Computed values

Calculations on Ti2Ag (I4/mmm) with r2SCAN+D3(BJ) yield a volume of 16.7 Å³ per atom.
Calculations on Y2Cu2Ga (C2/c) with PET-MAD-S 1.6 (machine-learned potential) yield a volume of 19.6 Å³ per atom.
With r²SCAN, we obtain for Au2InSn (Pmmn, no. 59) a volume of 22.5 Å³ per atom.
With HSE06, we obtain for Sr2BiSbO2Te3 (Cm, no. 8) a volume of 28.0 Å³ per atom.
With SevenNet-0 (machine-learned potential), we obtain for HfTaCr (Imma, no. 74) a volume of 17.4 Å³ per atom.
Calculations on Rb2TeCl4I2 (I4/m, no. 87) with PBEsol yield a volume of 34.5 Å³ per atom.
Calculations on Hf4TaN4 (I4/m, no. 87) with PBEsol yield a volume of 12.3 Å³ per atom.
With MACE-MPA-0 (machine-learned potential), we obtain for TaWMo (Fmm2) a volume of 16.6 Å³ per atom.
Calculations on Ca6SeTeS4 (C2, no. 5) with PBEsol yield a volume of 24.3 Å³ per atom.
Calculations on GaGe2Sb (I-42d, no. 122) with PET-OMat-S (machine-learned potential) yield a volume of 27.2 Å³ per atom.
Calculations on SrScCuTe3 (Cmcm, no. 63) with HSE06 yield a volume of 27.9 Å³ per atom.
Calculations on Ag4Au4Al (Cm) with PET-OMat-S (machine-learned potential) yield a volume of 17.5 Å³ per atom.
With r2SCANh, we obtain for Ag2HgSiS4 (I-42m, no. 121) a volume of 22.3 Å³ per atom.
Calculations on Ti2FeIr2PdZn2 (P-4m2, no. 115) with r²SCAN yield a volume of 13.7 Å³ per atom.
With PET-OMat-S (machine-learned potential), we obtain for MnFe (R-3m) a volume of 11.1 Å³ per atom.
Calculations on Rb3ClBr2 (P-3m1, no. 164) with PBEsol yield a volume of 38.3 Å³ per atom.
With SevenNet-l3i5+D3(BJ) (machine-learned potential), we obtain for SiSbS3 (R-3) a volume of 22.1 Å³ per atom.
Calculations on K2AcBiTe4 (P2/m, no. 10) with MACE-MPA-0 (machine-learned potential) yield a volume of 39.8 Å³ per atom.
Calculations on HfZrNi3 (Cmc21, no. 36) with PBEsol yield a volume of 14.7 Å³ per atom.
With r²SCAN, we obtain for PdCuAg5Au (Fmm2, no. 42) a volume of 16.3 Å³ per atom.
With rev-vdW-DF2, we obtain for TaNbSn3S7Se3 (Cm, no. 8) a volume of 23.6 Å³ per atom.
With r2SCAN+rVV10, we obtain for BeH2 (I-42d) a volume of 7.9 Å³ per atom. Experiment gives BeH2 (Ibam) a volume of 8.09 Å³/atom (diffraction).
With PBEsol, we obtain for Hg2SnGeAs4 (I-4, no. 82) a volume of 26.7 Å³ per atom.
Calculations on V2In (I4/mmm, no. 139) with HISS yield a volume of 15.5 Å³ per atom.